Q: What does DFT-r2SCAN give for FrAlS2 (C2/c)?
A: The heat of formation is -1.55 eV/atom.

Task: estimate the DFT-r2SCAN result for MgPt5 (Cmmm).
Answer: cell volume per atom 15.2 Å³/atom

Task: estimate the PET-OMAD-S (machine-learned potential) result for Pt3Pd (I4/mmm) (-1.5% biaxial strain in the (001) plane).
Answer: minimum optical phonon frequency ω_min at the Γ point (imaginary modes negative) 102.2 cm^-1

Task: estimate the DFT-HSE06 result for WTiSi2 (P21/m).
Answer: cell volume per atom 14.3 Å³/atom

Task: estimate the r2SCAN+SOC result for TaPt6Al (P4/mmm).
Answer: heat of formation -0.74 eV/atom

Q: What does PBEsol+DMFT give for Ti2ZrZn3 (P4/mmm)?
A: The largest long-lived d-shell local moment in the paramagnetic state is 0.171 μB, the largest instantaneous d-electron local moment is 1.741 μB and the quasiparticle mass enhancement factor m*/mb is 1.199.

Q: What does DFT-r2SCAN give for ordered Mg0.5Zn0.5O (P4/nmm) (2/2 superlattice)?
A: The ρ_calc is 5.304 g/cm³, the average nearest-neighbor distance is 2.100 Å, the lattice constant a is 2.998 Å, the c-axis length is 8.476 Å, the mean bond length at the Mg site for 6-fold coordination is 2.111 Å and the mean bond length at the Zn site for 6-fold coordination is 2.128 Å.

Task: estimate the r2SCAN+D3(BJ)-ATM result for palladium tetrafluoride (PdF4) (Fdd2) ((001)-plane biaxial strain: +2.4%) (remark: doubtful).
Answer: mean electronic dielectric constant ε∞ 4.158 and polarization-averaged long-wavelength refractive index 2.039

Task: estimate the r2SCAN+D3(BJ)-ATM result for Cu2ZnCdV2O8 (C2/m) (remark: doubtful).
Answer: mean electronic dielectric constant ε∞ 6.145 and polarization-averaged long-wavelength refractive index 2.479

Task: estimate the B1WC result for Mg2SeTe (P3m1) (-1% biaxial strain in the (0001) plane).
Answer: calculated Eg^dir 2.585 eV

Q: What does HSE03 give for Sc2CuIn (P4/mmm) (at a pressure of 1 GPa)?
A: The average DOS within approximately ±0.2 eV of the Fermi level is 0.537 states/eV per atom and the average vF is 4.362 10⁵ m/s.

Q: What does PET-OMat-S (machine-learned potential) give for ZrNiCuZn (F-43m)?
A: The cell volume per atom is 14.6 Å³/atom.

Q: What does DFT-PBEsol give for Ra2LaRuO6 (Fm-3m) (remark: not the ground state; doubtful: two programs disagree under PBEsol)?
A: The max. atomic spin moment ms is 1.639 μB.

Task: estimate the DFT-PBEsol result for Cd5Al3 (P4/mmm).
Answer: bulk modulus B0 68 GPa

Q: What does DFT-HSE06 give for MoN2 (P63/mmc) (+2.4% uniaxial strain along [1-100], other dimensions held)?
A: The calculated Eg^dir is 1.473 eV.

Task: estimate the DFT-PBEsol result for PdPtGeSi (Pmc21).
Answer: cell volume per atom 15.4 Å³/atom

Q: What does SevenNet-l3i5 (machine-learned potential) give for monoclinic barium bismuthate (C2/m) (remark: without LO-TO splitting)?
A: The highest phonon wavenumber at q = 0 (without LO–TO splitting) is 461 cm^-1.
In the lab, it shows a highest zone-centre phonon of 570 cm⁻¹ (monoclinic distorted perovskite, Raman scattering).

Task: estimate the DFT-HSE06 result for TiTaSi (P4/nmm).
Answer: calculated band gap Eg 0.00 eV

Q: What does SG4 give for Ti2Pt2NiCuAl2 (P-4m2)?
A: The average DOS within approximately ±0.2 eV of the Fermi level is 0.636 states/eV per atom.

Q: What does DFT-HSE06 give for ZrAgInSn (Pmmm) (remark: doubtful: it includes the strain energy of another functional's geometry)?
A: The heat of formation is -0.30 eV/atom.

Task: estimate the N12 result for CaTiIrIn (F-43m).
Answer: cell volume per atom 17.9 Å³/atom

Q: What does vdW-DF2 give for CdSnS3 (Pnma)?
A: The cell volume per atom is 24.6 Å³/atom.

Task: estimate the DFT-r2SCAN result for HgInAlTe4 (I-4).
Answer: hole effective mass (harmonic mean over directions) 0.246 m₀

Task: estimate the DFT-HSE06 result for SnTiO3 (P21/m) (in the unit cell of PbTiO3).
Answer: calculated band gap Eg 3.16 eV
In experiments on unstrained SnTiO3 (R-3), the band gap is 1.82 eV (powder, diffuse reflectance).

Q: What does GW (G0W0@HSE06) give for KCdAs (P4/nmm)?
A: The calculated Eg^dir is 1.012 eV.

Task: estimate the DFT-r2SCAN result for Hf2CoCu (Fm-3m).
Answer: minimum optical phonon frequency ω_min at the Γ point (imaginary modes negative) 71.10 cm^-1

Q: What does PBEsol+D3(BJ) give for HgZn4STe4 (R3m)?
A: The cell volume per atom is 26.1 Å³/atom.

Task: estimate the PET-OMAD-S (machine-learned potential) result for CsLaSe2 (R-3m) (remark: without LO-TO splitting).
Answer: highest phonon wavenumber at q = 0 (without LO–TO splitting) 139 cm^-1

Task: estimate the DFT-PBEsol result for In4NP2As (P-4m2) (remark: without LO-TO splitting).
Answer: highest phonon wavenumber at q = 0 (without LO–TO splitting) 393 cm^-1

Task: estimate the DFT-HSE06 result for TiSn3O8 (C222).
Answer: ρ_calc 5.654 g/cm³, average nearest-neighbor distance 1.994 Å, lattice constant a 5.532 Å, b 10.20 Å, c-axis length 5.536 Å and mean bond length at the Ti site for 6-fold coordination 1.969 Å

Task: estimate the DFT-r2SCAN result for MgHg3SeTe3 (Cm).
Answer: maximum zone-centre phonon frequency ω_max of the modelled cell 260.4 cm^-1

Q: What does DFT-PBEsol give for Cs2Cd2BrCl5 (Cm) (in the unit cell of Cs2Pb2BrCl5) (remark: without LO-TO splitting)?
A: The highest phonon wavenumber at q = 0 (without LO–TO splitting) is 191 cm^-1.